At the r2SCAN level, ErCl3 [Pnma] shows a cell volume per atom of 24.4 A^3/atom.

At the r2SCAN level, Ag5Fe3Ga2S10 [Pm] shows a cell volume per atom of 21.1 A^3/atom.

According to r2SCAN+rVV10, UO2Cl [Cmmm] has a cell volume per atom of 23.2 A^3/atom.

According to r2SCAN, Ni5Al4Si6 [I4/mmm] has a cell volume per atom of 13.6 A^3/atom.

At the r2SCAN level, Pd2K2CsH3 [I4/mmm] shows a cell volume per atom of 22.4 A^3/atom.

At the r2SCAN+U level, TcFe2MnO6 [R3] shows a cell volume per atom of 10.9 A^3/atom.

At the r2SCAN level, NiPtO2(OH)2 [Fdd2] shows a cell volume per atom of 8.2 A^3/atom.

At the r2SCAN level, TaB4 [Cmcm] shows a cell volume per atom of 8.2 A^3/atom.

According to r2SCAN, GaLaOS2 [Pbcm] has a cell volume per atom of 18.6 A^3/atom.

At the r2SCAN level, HfYO2N [P1] shows a cell volume per atom of 12.9 A^3/atom.

According to r2SCAN, Zr2SnC MAX phase [P63/mmc] has a cell volume per atom of 18.1 A^3/atom.

Measurements on Na2CoGeO4 (Pc) find a volume of 13.38 Å³/atom (diffraction). According to PBE, Na2CoGeO4 [Pc] has a cell volume per atom of 13.8 A^3/atom.

According to r2SCAN0, Rb2ThCl6 [P-3m1] has a cell volume per atom of 32.0 A^3/atom.

In the lab, TiMgO3 (R-3) shows a volume of 10.26 Å³/atom (diffraction). According to r2SCAN+U, TiMgO3 [R32] has a cell volume per atom of 10.2 A^3/atom.

At the r2SCAN+U level, Fe3Cs3O2Cl8 [Imm2] shows a cell volume per atom of 37.0 A^3/atom.

At the r2SCAN level, Bi2CaO4Br [P4/mmm] shows a cell volume per atom of 17.6 A^3/atom.

According to PBE, MgVH4 [R-3m] (no spin) has a cell volume per atom of 7.2 A^3/atom.

According to r2SCAN+U+rVV10, LiCd13Ti6Cl38 [R-3] has a cell volume per atom of 24.1 A^3/atom.

At the r2SCAN level, CaLiP [Pnma] shows a cell volume per atom of 19.0 A^3/atom.

At the r2SCAN+rVV10 level, FeY7I12 [R-3] shows a cell volume per atom of 36.4 A^3/atom.

According to r2SCAN, TlWSe2Cl [Pca21] has a cell volume per atom of 25.7 A^3/atom.

According to r2SCAN, RhBa3I3 [I4_132] has a cell volume per atom of 43.9 A^3/atom.

At the r2SCAN level, Zn2C [Pn-3m] shows a cell volume per atom of 14.7 A^3/atom.

At the r2SCAN level, DyZnGa2Ge3 [P1] shows a cell volume per atom of 22.2 A^3/atom.